First-principles data

Q: What does GGA-PBE give for K2Ca2AsBi (P4mm)?
A: The density is 3.240 g/cm^3, the avg. NN distance rNN is 3.203 Å, the lattice parameter along the a axis is 5.268 Å, the lattice parameter c is 8.168 Å and the mean Bi-site bond distance (CN = 5) is 3.263 Å.

Q: What does GGA-PBEsol give for Zr₃Ge₃N₈ (R3)?
A: The density is 5.735 g/cm^3, the avg. NN distance rNN is 1.898 Å, the lattice parameter along the a axis is 9.413 Å, the lattice parameter c is 6.834 Å and the mean Zr-site bond distance (CN = 4) is 2.115 Å.

Q: What does GGA-PBEsol give for KMnH3 (Pm-3m) (spins alternating (111) planes)?
A: The density is 2.767 g/cm^3 and the avg. NN distance rNN is 2.099 Å.

Q: What does PBE+D3(BJ) give for tin platinum telluride (SnPt₂Te₆) (P3̄m1)?
A: The density is 9.045 g/cm^3, the avg. NN distance rNN is 2.805 Å, the lattice parameter along the a axis is 4.087 Å, the lattice parameter c is 16.18 Å and the mean Te-site bond distance (CN = 3) is 2.807 Å.

Task: estimate the GGA-PBEsol result for tin zinc oxide (SnZn₃O₄) (P3m1).
Answer: density 5.958 g/cm^3, avg. NN distance rNN 2.006 Å, lattice parameter along the a axis 3.275 Å, lattice parameter c 11.37 Å and mean Sn-site bond distance (CN = 4) 2.314 Å

Q: What does GGA-PBEsol give for nickel copper antimonide (Ni₃Cu₃Sb₂) (P4̄m2)?
A: The density is 9.608 g/cm^3, the avg. NN distance rNN is 2.644 Å, the lattice parameter along the a axis is 3.739 Å, the lattice parameter c is 7.546 Å and the mean Ni-site bond distance (CN = 12) is 2.652 Å.

Q: What does PBE+D3(BJ) give for indium gallium selenide (InGaSe₂) (P6̄m2)?
A: The density is 5.288 g/cm^3, the avg. NN distance rNN is 2.559 Å, the lattice parameter along the a axis is 3.906 Å, the lattice parameter c is 16.28 Å and the mean Se-site bond distance (CN = 3) is 2.574 Å.

Q: What does GGA-PBEsol give for westerveldite (FeAs)?
A: The density is 8.406 g/cm^3, the avg. NN distance rNN is 2.304 Å, the lattice parameter along the a axis is 5.384 Å, the b-axis length is 3.219 Å, the lattice parameter c is 5.962 Å and the mean As-site bond distance (CN = 8) is 2.491 Å.
Experimentally, it has a density of 7.83 g/cm³ and a = 5.439, b = 3.373, c = 6.028 Å (diffraction, on the paper's own axes).

Task: estimate the GGA-PBEsol result for strontium zirconium titanium oxide (Sr₂ZrTiO₆) (P4mm).
Answer: density 5.200 g/cm^3, avg. NN distance rNN 2.077 Å, lattice parameter along the a axis 5.638 Å and lattice parameter c 4.122 Å

Task: estimate the GGA-PBEsol result for lithium gold oxide (Li₃AuO) (Pm3̄m).
Answer: density 6.526 g/cm^3, avg. NN distance rNN 2.114 Å, lattice parameter along the a axis 3.904 Å and mean Li-site bond distance (CN = 2) 1.952 Å

Q: What does GGA-PBE give for Fe2Ag3Cu2Ga (Pmmm)?
A: The density is 8.911 g/cm^3, the avg. NN distance rNN is 2.668 Å, the lattice parameter along the a axis is 3.831 Å, the b-axis length is 4.079 Å, the lattice parameter c is 7.537 Å and the mean Fe-site bond distance (CN = 12) is 2.755 Å.

Q: What does GGA-PBE give for LiGaSe2 (Ibam)?
A: The density is 3.701 g/cm^3, the avg. NN distance rNN is 2.514 Å, the lattice parameter along the a axis is 6.135 Å, the b-axis length is 11.14 Å, the lattice parameter c is 6.160 Å and the mean first-shell distance ⟨R⟩ for the Li site is 3.024 Å.
As measured, LiGaSe2 (Pna21) has a density of 4.24 g/cm³ (single crystal, calculated from X-ray cell).

Task: estimate the GGA-PBE result for chromium arsenide (CrAs) (P6₃/mmc).
Answer: density 6.511 g/cm^3, avg. NN distance rNN 2.531 Å, lattice parameter along the a axis 3.647 Å, lattice parameter c 5.620 Å and mean As-site bond distance (CN = 6) 2.531 Å
As measured, CrAs (B31 (MnP type), Pnma) has a density of 6.81 g/cm³.

Q: What does PBE+D3(BJ) give for Pt₂SSeTe₂ (P3m1)?
A: The density is 9.766 g/cm^3, the avg. NN distance rNN is 2.619 Å, the lattice parameter along the a axis is 3.642 Å, the lattice parameter c is 11.20 Å and the mean Pt-site bond distance (CN = 6) is 2.621 Å.

Task: estimate the GGA-PBE result for hafnium niobium vanadium oxide (HfNbV₂O₈) (P2) (spins alternating (001) planes).
Answer: density 5.543 g/cm^3 and avg. NN distance rNN 1.953 Å

Q: What does GGA-PBE give for GeC₂O₆ (C2)?
A: The density is 3.826 g/cm^3, the avg. NN distance rNN is 1.431 Å, the lattice parameter along the a axis is 8.200 Å, the b-axis length is 4.128 Å, the lattice parameter c is 4.942 Å and the conventional unit cell angle β is 91.25 degrees.

Q: What does rev-vdW-DF2 give for Ta2Si4C5Ge (P3m1)?
A: The density is 6.679 g/cm^3, the avg. NN distance rNN is 1.973 Å, the lattice parameter along the a axis is 3.124 Å, the lattice parameter c is 17.85 Å and the mean first-shell distance ⟨R⟩ for the Ta site is 2.075 Å.

Task: estimate the rev-vdW-DF2 result for nickel bromide (NiBr₂) (P4₂/mnm) (remark: doubtful).
Answer: density 5.544 g/cm^3, avg. NN distance rNN 2.434 Å, lattice parameter along the a axis 5.996 Å, lattice parameter c 3.641 Å and mean Ni-site bond distance (CN = 4) 2.434 Å
In the lab, NiBr2 (hexagonal) shows a density of 5.1 g/cm³ (298 K).

Task: estimate the GGA-PBE result for intermetallic Zn₇Cu₃ (C2).
Answer: density 7.869 g/cm^3, avg. NN distance rNN 2.616 Å, lattice parameter along the a axis 8.913 Å, b-axis length 4.742 Å, lattice parameter c 6.914 Å and conventional unit cell angle β 110.6 degrees

Task: estimate the GGA-PBEsol result for hafnium niobium oxide (HfNbO₄) (P2₁).
Answer: density 8.747 g/cm^3, avg. NN distance rNN 2.047 Å, lattice parameter along the a axis 4.938 Å, b-axis length 4.986 Å, lattice parameter c 5.171 Å and conventional unit cell angle β 90.06 degrees

Q: What does rev-vdW-DF2 give for hexagonal GeSb4Te7 (P-3m1)?
A: The density is 6.358 g/cm^3, the avg. NN distance rNN is 3.033 Å, the lattice parameter along the a axis is 4.304 Å, the lattice parameter c is 23.65 Å and the mean Sb-site bond distance (CN = 6) is 3.106 Å.
When it is measured, the density is 6.503 g/cm³ (trigonal, calculated from lattice parameters) and a = 4.27, c = 23.84 Å (powder, X-ray diffraction).

Q: What does r²SCAN give for Hf3Zr5N8 (P3m1)?
A: The density is 9.661 g/cm^3, the avg. NN distance rNN is 2.274 Å, the lattice parameter along the a axis is 3.166 Å and the lattice parameter c is 21.85 Å.

Task: estimate the GGA-PBE result for yttrium aluminum nitride (YAl₄N₅) (Immm).
Answer: density 4.469 g/cm^3, avg. NN distance rNN 2.045 Å, lattice parameter along the a axis 2.973 Å, b-axis length 4.437 Å, lattice parameter c 15.04 Å and mean Al-site bond distance (CN = 6) 2.121 Å

Task: estimate the GGA-PBEsol result for yttrium scandium gallium nitride (YSc₃GaN₅) (Cm).
Answer: density 5.211 g/cm^3, avg. NN distance rNN 2.179 Å, lattice parameter along the a axis 10.57 Å, b-axis length 3.187 Å, lattice parameter c 7.796 Å and conventional unit cell angle β 118.1 degrees

Q: What does r²SCAN give for rock-salt CaO?
A: The density is 3.349 g/cm^3, the avg. NN distance rNN is 2.405 Å, the lattice parameter along the a axis is 4.809 Å and the mean Ca-site bond distance (CN = 6) is 2.405 Å.
In the lab, CaO (Fm-3m) shows a density of 3.25 g/cm³ (298 K) and a = 4.811 Å (fcc, 298 K).

Task: estimate the DFT-LDA result for AlSb (F-43m) (-1.5% biaxial strain in the (001) plane).
Answer: density 4.357 g/cm^3, avg. NN distance rNN 2.641 Å, d_min(Al–first shell) 2.641 Å, d_max from Al to its first coordination shell 2.641 Å and lattice strain perpendicular to the (001) planes 1.524 %
When unstrained AlSb (sphalerite, F-43m) is measured, the density is 4.218 g/cm³.

Task: estimate the GGA-PBEsol result for Hf2W2CN3 (P-6m2).
Answer: density 14.86 g/cm^3, avg. NN distance rNN 2.220 Å, lattice parameter along the a axis 2.957 Å, lattice parameter c 11.50 Å and mean W-site bond distance (CN = 6) 2.206 Å

Task: estimate the DFT-LDA result for Co (Im-3m).
Answer: density 9.619 g/cm^3, avg. NN distance rNN 2.364 Å, lattice parameter along the a axis 2.730 Å and minimum pair distance r_min around Co sites 2.364 Å
Measurements on it find a = 2.827 Å (bcc). Measurements on Co (α, hcp, P63/mmc) find a density of 8.9 g/cm³ (293 K).

Q: What does GGA-PBEsol give for Zr6AlSiC4 (P-6m2)?
A: The density is 5.933 g/cm^3, the avg. NN distance rNN is 2.381 Å, the lattice parameter along the a axis is 3.306 Å, the lattice parameter c is 19.23 Å and the mean first-shell distance ⟨R⟩ for the Zr site is 2.306 Å.

Task: estimate the GGA-PBE result for alpha-CsCl (Pm3̄m) (+1% biaxial strain in the (001) plane).
Answer: density 3.695 g/cm^3, avg. NN distance rNN 3.663 Å, d_min(Cl–first shell) 3.663 Å, d_max from Cl to its first coordination shell 3.663 Å and lattice strain perpendicular to the (001) planes -0.315 %
As measured, unstrained CsCl (CsCl type, Pm-3m) has a density of 3.99 g/cm³ (293 K, X-ray density).

Q: What does GGA-PBE give for intermetallic MoNi (P4/mmm)?
A: The density is 9.576 g/cm^3, the avg. NN distance rNN is 2.554 Å, the lattice parameter along the a axis is 2.636 Å, the lattice parameter c is 11.57 Å and the mean first-shell distance ⟨R⟩ for the Ni site is 2.607 Å.

Task: estimate the PBE+D3(BJ) result for tantalum fluoride (TaF₅) (I4/m).
Answer: density 5.029 g/cm^3, avg. NN distance rNN 1.907 Å, lattice parameter c 4.077 Å and mean Ta-site bond distance (CN = 6) 1.933 Å
When TaF5 (C2/m) is measured, the density is 5 g/cm³.